Calculated properties

## LaScAgGa(110) [F-43m], 12.6 Å thick layer
r2SCAN meta-GGA results
vacuum work function: 3.15 eV

## Fe3Ge [Pm-3m]
HSE12s results
D(E) averaged from about 0.4 eV below to about 0.4 eV above EF: 0.353 states/eV per atom
degree of spin polarisation around EF: -50.68 %
maximum local spin moment: 3.055 μ_B
measured: ordered moment 2.2 μB (for Fe, by magnetisation measurements)

## MgHg2SSe2(010) [Cmc21], 3.6 Å thick layer
r2SCAN meta-GGA results
EA: 3.94 eV

## Ta2NbP(010) [Cmcm], 9.6 Å thick layer
r2SCAN meta-GGA results
mean nearest-neighbour distance: 2.544 Å
geometric slab thickness excluding atomic radii: 8.153 Å
shortest interatomic contact: 2.478 Å

## MoNi8 [I4/mmm], neutral Mo on the Ni site (next to 2 Mo and 10 Ni), 27-atom supercell
r2SCAN meta-GGA results
mean outward displacement of first-shell atoms from the defect site: 0.021 Å
maximum host-atom displacement Δr_max: 0.056 Å

## MgZn2Se2Te(010) [Cm], 8.3 Å thick layer
MS0 results
remark: doubtful: it includes the strain energy of another functional's geometry
surface energy per unit area: 0.38 J/m2

## RhZnSn [F-43m]
PET-OMAD-S (machine-learned potential) results
remark: without LO-TO splitting
top zone-centre optical mode: 192 cm-1

## Ag17Cu3 [P1], Cd at the Ag position (site 13 of 17), site fraction 1/34
r2SCAN meta-GGA results
D(E) averaged from about 0.4 eV below to about 0.4 eV above EF: 0.247 states/eV per atom

## WTe3O12 [R-3]
GGA-PBEsol results
volume: 11.9 A^3/atom

## TaNiSi [R-3m], (10-11) surface, 9.9 Å film
r2SCAN meta-GGA results
vacuum work function: 4.75 eV

## CrSbS3 [Pnma], P at the S position (next to 2 Cr and 1 Sb), site fraction 1/24
DFT-LDA results
M_tot per cell: 23 μ_B
maximum local spin moment: 3.199 μ_B

## CrTiSiN [R3m], (11-20) surface, 4.3 Å film
r2SCAN meta-GGA results
surface energy per unit area: 1.73 J/m2

## LaZnAs2, film with its surfaces parallel to the (100) planes, ~8 Å thick, indexed on the ordered crystal's axes, outermost Zn replaced by Cd
GGA-PBEsol results
mean nearest-neighbour distance: 2.650 Å
thickness d from the bottommost to the topmost atom: 7.772 Å
nearest-neighbour distance from a substitution site to the rest of the slab: 2.650 Å

## Ba2Sb2O7 [Cmcm]
AM05 results
D(E) averaged from about 0.4 eV below to about 0.4 eV above EF: 0.317 states/eV per atom

## GaS [R-3m], Co substituting for S, 1 in 14
r2SCAN+rVV10 results
substitution energy E_sub: 4.59 eV

## CoNiCu2(11-20) [P3m1], 5.0 Å thick layer
MACE-MPA-0 (machine-learned potential) results
surface energy per unit area: 1.97 J/m2

## Sr2CaTaO6 [P21/c]
r2SCAN-L results
D(E) averaged from about 0.4 eV below to about 0.4 eV above EF: 1.016 states/eV per atom

## ordered CuGa0.5Al0.5Te2 [Fmm2]
HSE06 hybrid DFT results
cell parameter a: 8.500 Å
b-axis lattice constant: 8.502 Å
cell length c: 12.20 Å
mass per unit volume: 5.532 g/cm3
mean nearest-neighbour distance: 2.600 Å
mean Cu–neighbor distance (4 nearest neighbors): 2.584 Å

## orthorhombic AgCNS [Pnnm], Bi substituting for Ag, 1 in 8
HSE06 hybrid DFT results
substitution energy E_sub: 1.59 eV

## TiPdCuIn [F-43m], neutral Ti-on-Cu antisite, 32-atom cell
GGA-PBEsol results
D(E) averaged from about 0.4 eV below to about 0.4 eV above EF: 0.567 states/eV per atom

## LaNi3PtGa6 [Amm2]
DFT-LDA results
remark: doubtful: it includes the strain energy of another functional's geometry
E_mix (ref. LaPt4Ga6 and LaNi4Ga6, both P-6m2): -2.988 meV atom⁻¹

## delafossite CuInO2 [R-3m], Pd at the Cu position, site fraction 1/7
BEEF-vdW results
substitution energy E_sub: 1.08 eV

## CdSnS2 [P4/mmm], neutral Sn vacancy, 32-atom cell
r2SCAN+D3(BJ) results
D(E) averaged from about 0.4 eV below to about 0.4 eV above EF: 0.190 states/eV per atom

## ordered Na0.5Li0.5O [Cmcm]
SevenNet-l3i5 (machine-learned potential) results
remark: doubtful: the cell and its end members may not have kept one structure
E_mix (ref. LiO and NaO, both P63/mmc): 79.59 meV atom⁻¹

## HfTi2GeO8 [Pm], neutral Hf-on-Ti antisite (site 1 of 2), 24-atom cell
HSE06 hybrid DFT results
calculated widest gap in the density of states around EF: 4.880 eV
calculated E_LUMO − E_HOMO: 4.880 eV

## Ga6AlN3P4 [R3m], neutral N on the P site (site 2 of 4), 56-atom supercell, elemental reference states
GGA-PBEsol results
defect formation energy: -0.16 eV

## Ba2YbReO6 [Fm-3m], N at the O position, site fraction 1/24
HSE06 hybrid DFT results
remark: doubtful: the run may have ended in a false, metastable or unconverged electronic or spin state
D(E) averaged from about 0.4 eV below to about 0.4 eV above EF: 0.341 states/eV per atom

## Ti4RuNi3Si4 [Pm], neutral Si-on-Ti antisite (site 2 of 4), 24-atom cell, from the pure elements
TM results
remark: doubtful: it includes the strain energy of another functional's geometry
defect formation energy: 2.31 eV

## CaZr2Pd9 [P4/mmm], Mo at the Zr position, site fraction 1/4
EV93 results
D(E) averaged from about 0.4 eV below to about 0.4 eV above EF: 0.352 states/eV per atom

## ScNi2Ge2(100) [I4/mmm], 7.7 Å thick layer
BEEF-vdW results
vacuum work function: 4.52 eV

## Nb4CuGaC2(11-20) [P-6m2], 6.2 Å thick layer
HSE12s results
vacuum work function: 3.39 eV

## RbMgP [P4/nmm]
GGA-PBEsol results
volume: 26.2 A^3/atom